CdZnSeTe (R3m)
functional: SCAN+rVV10
calculated E_g: 1.06 eV

Al3GaSi2O10 (Pnn2)
functional: HISS
calculated E_g: 7.54 eV

Ga2AlAs3 (P3m1), at 4 GPa
functional: GLLB-SC
calculated E_g: 1.83 eV

Pd3Ir3GeSi2 (P-6)
functional: hybrid DFT (HSE06)
calculated E_g: 0.00 eV

Ba2SrAs2 (P-3m1)
functional: WC
calculated E_g: 0.67 eV

SnHfO3 (R3m), -4.5% biaxial strain in the (0001) plane
functional: LAK
calculated E_g: 3.26 eV

AlB5N6 (P3m1), +2.25% biaxial strain in the (0001) plane
functional: GFN1-xTB (tight binding)
calculated E_g: 1.34 eV

CoNiAs (P-62m)
functional: SCAN
calculated E_g: 0.00 eV

NaCl2F (P4/mmm)
functional: LAK
calculated E_g: 2.03 eV

rubidium cadmium trichloride (RbCdCl3) (P6_3/mmc), -1.5% biaxial strain in the (10-10) plane
functional: ωB97X
calculated E_g: 9.70 eV

1T-tin(IV) sulfide
functional: DD-RSH-CAM
calculated E_g: 2.52 eV
experiment: band gap 2.22 eV (hexagonal, 300 K)

hcp In (P63/mmc)
functional: LDA+SOC
calculated E_g: 0.00 eV
experiment: In (phase not stated): band gap 0 eV (a metal, no gap)

ZrSSe (P3m1), +3% biaxial strain in the (0001) plane, other dimensions held
functional: r2SCAN+D3(BJ)
calculated E_g: 1.12 eV
experiment: ZrSSe (P-3m1): band gap 1.46 eV (single crystal, n-type, approximate)

RbAlPH (P6_3mc), +1.5% biaxial strain in the (0001) plane
functional: B3LYP+SOC
calculated E_g: 3.51 eV

ordered Mg0.75Cd0.25Te (P-43m), -1% uniaxial strain along [111]
functional: DD-r2SCANH
calculated E_g: 3.15 eV
experiment: Mg0.75Cd0.25Te (alloy, F-43m): band gap 2.8 eV (film)

double perovskite Ba2ScNbO6 (Fm-3m)
functional: hybrid DFT (HSE06)
calculated E_g: 4.24 eV

rock-salt barium monoxide, +0.5% biaxial strain in the (001) plane
functional: DFT-PBEsol
calculated E_g: 1.85 eV
experiment: unstrained BaO (Fm-3m): band gap 4.2 eV (single crystal)

LaAg2Al2 (I4/mmm), +3% uniaxial strain along [110]
functional: DFT (LDA)
calculated E_g: 0.00 eV

CsRbNaAlH6 (F-43m)
functional: hybrid DFT (HSE06)
calculated E_g: 3.21 eV

GaIn3P3Sb (Cm)
functional: r2SCAN+SOC
calculated E_g: 0.00 eV

BaCaIrAgN (Imma), +0.5% biaxial strain in the (001) plane
functional: hybrid DFT (HSE06)
calculated E_g: 0.00 eV

Cu2NiO2 (P-3m1)
functional: hybrid DFT (HSE06)
calculated E_g: 0.00 eV

LaAgCuIn3 (P-6m2)
functional: DFT (LDA)
calculated E_g: 0.00 eV

Zr4AgGa (I422)
functional: WC
calculated E_g: 0.00 eV